DFT results

[DFT-r2SCAN] ErMn2Si2 (I4/mmm) (remark: 4f moments left out): largest local moment = 2.35 μB, magnetisation μ_0M = 0.00 T, Fermi-level spin polarization magnitude = 0.00 %, energy change from FM to the most stable non-FM ordering = -31 meV per magnetic atom [measured: ordered moment = 8.9 μB (for Er, 1.8 K, neutron powder diffraction)]
[DFT-r2SCAN] Cu2Ga2O5 (No. 2): volume per atom = 10.7 Å³/atom
[DFT-r2SCAN] Fe6RhGaN2 (No. 166): bulk modulus B_0 = 179 GPa
[r²SCAN+rVV10] CuHg3AlO5 (Pc): magnetic moment = 0.00 Bohr magnetons per atom
[r²SCAN+U] Cu5MnO4 (No. 14): volume per atom = 12.1 Å³/atom
[HSE06 fit to orders, Monte Carlo] GaMoO3 (No. 148), transition: Néel: T_N (HSE06, fit to magnetic configurations) = 920 K
[DFT-r2SCAN] TiFeBe4 (P63mc): largest local moment = 0.75 μB, magnetisation μ_0M = 0.00 T, energy change from FM to the most stable non-FM ordering = -3 meV per magnetic atom
[r²SCAN+rVV10] CuAuGeSe3 (No. 23): density = 6.95 g cm⁻³, E_hull (compound itself excluded from the hull) = 78 meV atom⁻¹, cohesive energy E_c = 3.52 eV per atom, density of states at the Fermi level = 0.05 per eV per atom